Calculated properties

At the RPBE level, Sc5InN6 [P2/m, #10] shows a V/N of 12.1 Å^3/atom.
At the PET-MAD-S 1.6 (machine-learned potential) level, ordered TiSi0.5Ge0.5 [C2/m, #12] shows a V/N of 15.2 Å^3/atom.
According to PBEsol, γ-TiH [P42/mmc] (-1.5% biaxial strain in the (001) plane) has a V/N of 9.5 Å^3/atom.
At the WC level, pyrochlore Y2Hf2O7 (at 16 GPa) shows a V/N of 11.9 Å^3/atom.
According to optB88-vdW, alpha-SnO [P4/nmm] has a V/N of 19.6 Å^3/atom. As measured, it has a volume of 18.13 Å³/atom (296 K, diffraction).
At the SevenNet-l3i5 (machine-learned potential) level, LiSrGaP2 [I-4m2, #119] (+2% uniaxial strain along [110]) shows a V/N of 20.3 Å^3/atom.
At the PBEsol level, rock-salt RbF [Fm-3m] shows a V/N of 22.1 Å^3/atom. Measurements on it find a volume of 22.43 Å³/atom (diffraction).
At the PBE level, Mg3Zn3S5Se [P3m1, #156] shows a V/N of 22.2 Å^3/atom.
At the PBE+U level, Ba2MnGaO5 [Ima2, #46] shows a V/N of 15.4 Å^3/atom.
According to PBEsol, Rb2SrSnIBr5 [Pmmm, #47] (at 1 GPa) has a V/N of 39.4 Å^3/atom.
According to PBE, ordered Cd0.5Mg0.375Zn0.125Te [I-4m2, #119] has a V/N of 35.4 Å^3/atom.
According to PBEsol, ordered Zr0.8Hf0.2O2 [R-3m, #166] has a V/N of 10.8 Å^3/atom.
According to MACE-MPA-0 (machine-learned potential), Hf2ZrSiO8 [Pmm2, #25] has a V/N of 11.0 Å^3/atom.
According to PBE, Zn2BiBr [R-3m, #166] (at 2 GPa) has a V/N of 24.4 Å^3/atom.
According to SevenNet-0 (machine-learned potential), LaMnCuIr2As12 [P-1, #2] has a V/N of 18.6 Å^3/atom.
At the SevenNet-0 (machine-learned potential) level, Ta4CN [P31m, #157] (-1% biaxial strain in the (0001) plane) shows a V/N of 13.7 Å^3/atom.
According to EAM (force field), Fe2PtNi5 [Pmmm] has a V/N of 11.3 Å^3/atom.
According to PET-OMAD-S (machine-learned potential), Zr3Sn3N8 [P-6, #174] has a V/N of 16.8 Å^3/atom.
At the LDA level, PbGePAs [R3m] shows a V/N of 28.2 Å^3/atom.
At the PBE level, MnCrGa2 [Fm-3m, #225] shows a V/N of 13.5 Å^3/atom.
According to PBE+D3, Al3NPAs [P3m1] (+1.5% uniaxial strain along [0001]) has a V/N of 17.8 Å^3/atom.
According to r2SCAN, Na2TaNbO6 [Fm-3m] (+2% uniaxial strain along [110]) has a V/N of 12.4 Å^3/atom.
According to PBE+U, CoGaAl2O6 [R3] has a V/N of 9.1 Å^3/atom.
According to PBEsol, orthorhombic NiGe [Pnma, #62] has a V/N of 13.1 Å^3/atom. Measurements on it find a volume of 13.40 Å³/atom (diffraction).
According to PBEsol, ZnGaPS [R3m, #160] has a V/N of 19.7 Å^3/atom.
At the PBE level, AuCu3-type LaPd3 (-1% biaxial strain in the (001) plane) shows a V/N of 18.8 Å^3/atom. Measurements on unstrained LaPd3 (Pm-3m) find a volume of 18.85 Å³/atom (diffraction).
According to r²SCAN+D3(BJ), ordered Mg2Si0.5Ge0.5 [P4/mmm, #123] (-3% uniaxial strain along [100]) has a V/N of 20.5 Å^3/atom.
At the r2SCAN level, KScSn2O6 [Amm2] shows a V/N of 13.3 Å^3/atom.
According to PBE, Be3ZnO4 [Amm2, #38] (+0.75% uniaxial strain along [010]) has a V/N of 8.7 Å^3/atom.
According to MACE-MPA-0 (machine-learned potential), ZnGeN2 [P2_1/c, #14] (+0.75% biaxial strain in the (001) plane) has a V/N of 12.6 Å^3/atom. In experiments on unstrained ZnGeN2 (Pna21), the volume is 11.40 Å³/atom (diffraction).
At the PBEsol level, ordered Al0.75Ga0.25Bi [P-43m, #215] shows a V/N of 31.9 Å^3/atom.
According to MACE-MPA-0 (machine-learned potential), Zn2HfSnO6 [R3, #146] (+2% biaxial strain in the (0001) plane) (remark: doubtful) has a V/N of 12.2 Å^3/atom.